{"formula": "Au7PtTi", "sg": "Imm2", "xc": "r2SCAN+SOC", "DOS within ~0.2 eV of EF [states/eV per atom]": 0.630}
{"formula": "Al4InP4Sb", "sg": "R3m", "case": "(0001) in-plane biaxial strain of +3%, no out-of-plane cell relaxation", "xc": "r2SCAN", "electron effective mass [mₑ]": 0.38}
{"formula": "CoIn3Ni2", "sg": "P-3m1", "xc": "r2SCAN", "isotropic aggregate VS [km s⁻¹]": 2.300, "θD from the mean sound velocity [K]": 309.0}
{"formula": "TaTe2", "sg": "R-3m", "xc": "rVV10", "computed band-gap energy [eV]": 0.00, "experiment": "TaTe2 (C2/m): band gap = 0 eV (metallic, no gap)"}